First-principles data

crystal & symmetry & system & functional & calculated smallest direct gap [eV] & experiment \\
\hline
Ge$_{2}$Y$_{2}$Te$_{5}$ & P$\bar{3}$m1 & - & DFT-HSE06 & 1.324 & - \\
LiCuIn$_{2}$Se$_{4}$ & I$\bar{4}$ & under biaxial strain of -3.6% in the (001) plane, other dimensions fixed & DFT-HSE06 & 1.509 & unstrained LiCuIn2Se4 (alloy, I-42d): band gap = 1.5 eV \\
GeSi$_{2}$O$_{6}$ & C222 & - & HSE06@PBE & 6.711 & - \\
SnGeO$_{4}$ & Pmn2$_{1}$ & biaxial ε$_{∥}$ = -0.8%, (001) plane & HSE06@PBE & 2.477 & - \\
BaSnS2 & P21/c & - & HSE06@PBE & 2.406 & band gap = 2.4 eV (monoclinic) \\
Ga$_{2}$TeSe & P3m1 & - & HSE06@PBE & 0.621 & GaTe0.5Se0.5 (alloy, monoclinic, C2/m): band gap = 1.8 eV (nanostructure, photoluminescence) \\
Al$_{4}$Sb$_{3}$As & P$\bar{4}$3m & - & GW (G₀W₀@PBE) & 1.453 & - \\
γ-CuI & F$\bar{4}$3m & - & DFT-HSE06 & 2.593 & band gap = 2.94 eV (300 K, direct) \\